First-principles data

At the GGA-PBEsol level, ScCu2GaO4 in C2/m shows a G_H of 49.54 GPa, a polycrystalline Young's modulus (Hill) of 134.2 GPa, a Poisson's ratio (Voigt–Reuss–Hill average) of 0.354, a v_L (polycrystal) of 6.395 km/s and a transverse elastic wave velocity in the polycrystal of 3.037 km/s.
At the HSE level, Cu3TaAs2I2 in Cmm2 (under biaxial strain of +0.75% in the (010) plane) shows a computed E_g of 1.07 eV.
According to r²SCAN, Hf2ZrSe4Te2 in C2/m has an average DOS within approximately ±0.2 eV of the Fermi level of 0.091 states/eV per atom.
According to GGA-PBE, KLaHf2O6 in Amm2 (relaxed from the Cm phase) has a volume of 14.1 Å3/atom.
According to r²SCAN, InGaAl2N4 in P-4m2 has a reciprocal of the direction-averaged inverse hole effective mass of 0.518 m_0.
According to PBE+D4, In2GaN2Sb in P3m1 has an average DOS within approximately ±0.4 eV of the Fermi level of 0.223 states/eV per atom.
According to PBE+U, Sr2Mn2O5 in Pbam has a lattice parameter along the a axis of 5.623 Å, a lattice constant b of 11.01 Å and a cell parameter along the c axis of 3.853 Å. Measurements on it find a = 5.523, b = 10.761, c = 3.811 Å (diffraction, on the paper's own axes).
At the PET-OMat-S (machine-learned potential) level, RhAl3 in R-3m shows a G_H of 54.82 GPa, a polycrystalline Young's modulus (Hill) of 140.0 GPa, a single-crystal elastic constant C11 of 162.9 GPa, a single-crystal elastic constant C12 of 57.40 GPa, a single-crystal elastic constant C13 of 70.55 GPa and a single-crystal elastic constant C33 of 235.1 GPa.
At the r²SCAN+rVV10 level, h-boron nitride in P6_3/mmc ((0001) biaxial strain, ε_∥ = +1%, ε_⊥ = 0) shows an average nearest-neighbour interatomic distance of 1.459 Å, a shortest B nearest-neighbour distance of 1.459 Å and a longest center-to-vertex distance in the B coordination polyhedron of 1.459 Å.
According to MACE-MPA-0+D3(BJ) (machine-learned potential), CdZnSn2O6 in R3 (+3% biaxial strain in the (10-10) plane, other dimensions held) has a strain energy per atom of 19.11 meV per atom and a mean in-plane stress (negative in compression) of 7.420 GPa.
According to DFT-LDA, hexagonal NiSe in P63/mmc has a lattice parameter along the a axis of 3.621 Å, a cell parameter along the c axis of 5.041 Å, a density of 7.988 g/cm³, an average nearest-neighbour interatomic distance of 2.441 Å, a shortest Ni nearest-neighbour distance of 2.441 Å and a longest center-to-vertex distance in the Ni coordination polyhedron of 2.520 Å. Experiment gives it a = 3.624, c = 5.288 Å (sederholmite (β), Ni deficient) and a density of 7.2 g/cm³ (hexagonal, 298 K).
According to PBE+D3(BJ), Sb4SeTe5 in C2/m has an E_form of -0.15 eV/atom.
According to r²SCAN, HgMgTe2 in R3m has a single-crystal elastic constant C33 of 61.47 GPa, a single-crystal elastic constant C44 of 11.60 GPa, a Poisson's ratio (Voigt–Reuss–Hill average) of 0.343, a v_L (polycrystal) of 3.136 km/s, a transverse elastic wave velocity in the polycrystal of 1.533 km/s and an elastic Debye temperature θ_D of 157.3 K.
According to GGA-PBE, Mn2STe in Cm has a net spin moment of 2.47 μB/atom.
According to GGA-PBE, tungsten mononitride in P6_3/mmc has an average DOS within approximately ±0.2 eV of the Fermi level of 0.325 states/eV per atom.
At the SevenNet-0 (machine-learned potential) level, Ag3Cu3Sn2 in Amm2 shows a compression modulus of 91 GPa.
At the GGA-PBEsol level, GeNb3C3Sn in Pm shows an avg. 1NN shell distance (Nb site) of 2.060 Å.
At the PET-OMat-S (machine-learned potential) level, Ga2Al2Sb3P in P3m1 ((0001) biaxial strain, ε_∥ = +3%, ε_⊥ = 0) shows a strain energy per atom of 18.65 meV per atom and a mean in-plane stress (negative in compression) of 3.347 GPa.
According to PBEsol+D3, a 2D sheet of diarsenic tritelluride has a computed minimum direct band gap of 0.971 eV.
At the MEAM (force field) level, wurtzite AlN in P63mc (+2.4% uniaxial strain along [0001]) shows a strain energy per atom of 4.604 meV per atom and a uniaxial tensile stress (negative in compression) of 6.036 GPa.
According to PBE+U, lithium nickel vanadate in Cmcm has a net spin moment of 0.29 μB/atom.
According to GGA-PBEsol, MnWSn in P63/mmc (on the lattice of MnFeSn) has an average nearest-neighbour interatomic distance of 2.540 Å and a mean distance d_avg of the 11 nearest atoms from the W site of 2.697 Å.
According to GGA-PBE, Li2TaNbO6 in R3 (+1.5% shear strain between [1-100] and [11-20]) has an effective mass of electrons of 1.08 m_0.
At the r²SCAN level, boron monophosphide in P-6m2 shows an effective mass of electrons of 0.34 m_0. Measurements on BP (zincblende, F-43m) find an electron mass of 0.67 m_e (300 K).